[PET-MAD-S 1.6 (machine-learned potential)] ordered Hf0.5Ti0.5Si2 (C2/m, no. 12): V/N = 15.2 Å³ per atom
[DFT-HSE06] CuRb3O2 (P2_1/c, no. 14): computed maximum gap around the Fermi energy = 3.092 eV, computed HOMO-LUMO gap = 3.092 eV
[DFT-PBEsol] NiS (P4_2/mmc, no. 131), neutral H(i), 32-atom supercell: max. displacement of host atoms = 0.141 Å
[PBE+D4] wurtzite GaAs(11-20) surface, film 6.0 angstroms in thickness (remark: doubtful: it includes the strain energy of another functional's geometry): surface formation energy = 0.80 J/m2 [measured: GaAs (F-43m): surface energy = 0.76 J/m² ((110) face, fracture surface energy)]
[HSE06@PBE] B4Sb3P (P-43m, no. 215): computed energy gap = 1.33 eV
[PBE+D3(BJ)] Mo2S2SeTe (P3m1), neutral Te vacancy, 24-atom cell: computed HOMO-LUMO gap = 0.000 eV
[PW91] ferroelectric orthorhombic HfO2(100) surface, film 10.4 angstroms in thickness (remark: doubtful: it includes the strain energy of another functional's geometry): surface formation energy = 1.23 J/m2
[HSE06@PBE] 3R-MoSe2, freestanding sheet, 1L (remark: doubtful: the step to a band edge, which was taken from another method's bands, may not hold here): computed energy gap = 1.98 eV [measured: MoSe2 (R3m): optical gap = 1.54 eV (nanostructure, 1 layer, photoluminescence)]
[MACE-MPA-0 (machine-learned potential)] PdK2O2(010) surface (Immm, no. 71), film 5.3 angstroms in thickness: surface formation energy = 0.34 J/m2
[DFT-r2SCAN] CrO2, thin (001)-oriented layer, ~7 Å thick, outermost O replaced by S: vacuum work function = 5.75 eV
[AM05] C15 Al2Ca (Fd-3m, no. 227), Cd(Al), 1 in every 32 substituted (remark: doubtful: it includes the strain energy of another functional's geometry): substitution energy E_sub = 0.28 eV
[HSE06@PBE] Ge2NCl (Pmn2_1, no. 31), freestanding sheet, 1L: EA = 4.30 eV
[DFT-PBE] tetragonal InTlTe2 (I4/mcm, no. 140): density ρ = 6.949 g/cm3, average nearest-neighbor distance = 3.051 Å, a = 8.679 Å, length of lattice vector c = 7.289 Å, mean nearest-neighbour (NN) distance of indium for a coordination number of 4 = 2.853 Å [measured: a = 8.494 Å]
[DFT-PBEsol] Mn3CrTe4(10-10) surface (P-3m1, no. 164), film 3.6 angstroms in thickness (remark: not the ground state): maximum spin magnetic moment on a single atom = 3.635 μ_B
[PBE+D3] ordered InSe0.5S0.5 (P-3m1, no. 164): computed energy gap = 0.52 eV
[DFT-PBEsol] GeSn4SiN8 (Pm) (remark: doubtful): hole effective mass m_h* harmonically averaged over directions = 6.088 mₑ